Computed values

Fe3C (Pnma) | DFT (PBEsol) | atomic volume: 9 Å³/atom [measured: volume = 9.68 Å³/atom (160 K, diffraction)]
WTi3O8 (Immm), neutral V_O defect (site 1 of 3), supercell of 36 atoms | DFT-LDA | near-Fermi-level density of states (DOS, window half-width ≈ 0.4 eV): 0.577 states/eV per atom | spin polarisation in the vicinity of the Fermi level: 1.63 % | cell spin magnetic moment: 0.688 μ_B | highest spin moment of any atom: 0.128 μ_B
ZrCr6Ge6 (P6/mmm), (10-11)-oriented surface, film thickness 11.5 Å | MS-PBEl (remark: doubtful: it includes the strain energy of another functional's geometry) | surface energy σ: 1.9 J/m^2
Ta5WRu4 (P4/mmm), (110) surface, 4.5 Å film | hybrid DFT (HSE06) | computed band gap: 0.0 eV
Sr2Ni2SbAsN (P1) | hybrid DFT (HSE06) | near-Fermi-level density of states (DOS, window half-width ≈ 0.4 eV): 0.415 states/eV per atom
Co3Ni (Pmmn), (001) surface, 12.8 Å film | DFT (r2SCAN) | magnetic moment per atom: 1.5 Bohr magnetons per atom
Ca4Sn2S3O5 (Pm) | hybrid DFT (HSE06) | computed band gap: 1.9 eV
Ca4Sb2S (I-42d), neutral H_i defect, supercell of 28 atoms | GAM | computed largest Eg near the Fermi energy: 0.685 eV | computed HOMO-LUMO gap: 0.000 eV